First-principles data

compound & symmetry & case & method & remark & bulk modulus B0 [GPa] & experiment \\
\hline
cubic MoNb & Pm-3m, #221 & - & DFT-PBE & - & 218 & - \\
tetragonal AlScN2 & P4/mmm, #123 & - & DFT-PBEsol & - & 227 & - \\
monoclinic CdCaSi2O6 & C2/c, #15 & - & DFT (LDA) & - & 116 & - \\
monoclinic TaBiCl8 & P2, #3 & - & PET-OMat-S+D3(BJ) (machine-learned potential) & - & 10 & - \\
orthorhombic Al3PSb2 & Imm2, #44 & in the Ga3PSb2 lattice & DFT-PBEsol & - & 69 & - \\
orthorhombic SnNa2O2 & P212121, #19 & - & DFT-PBEsol & - & 33 & - \\
zincblende GaAs & - & - & DFT (LDA) & - & 75 & bulk modulus 75 GPa (cubic) \\
In2GaAlSb4 & Pmm2 & - & DFT-PBEsol & - & 45 & - \\
tetragonal ZnBaAsF & P4/nmm, #129 & - & DFT-PBE & - & 49 & bulk modulus 56 GPa (powder, synchrotron XRD in a diamond anvil cell to 17.5 GPa) \\
face-centered cubic Mo & - & - & EAM (force field) & doubtful: the cell is unstable against strain in DFT & 134 & Mo (bcc, Im-3m): bulk modulus 273 GPa (powder, 300 K, synchrotron XRD in diamond anvil cell) \\
perovskite FeSrO3 & - & - & DFT-PBEsol & - & 169 & bulk modulus 146 GPa \\
2H-AlN & - & - & DFT-r2SCAN & - & 211 & bulk modulus 210 GPa (wurtzite, derived from measured elastic constants) \\
tetragonal Cd5S3Se2 & I-4m2, #119 & - & PET-OMat-S (machine-learned potential) & - & 50 & - \\
orthorhombic NbBiY2O7 & Imma, #74 & - & MACE-MPA-0 (machine-learned potential) & - & 149 & - \\
orthorhombic MoWN2 & Pmm2, #25 & - & MACE-MPA-0 (machine-learned potential) & - & 439 & - \\
TiSi & Fm-3m & - & DFT-PBEsol & - & 123 & - \\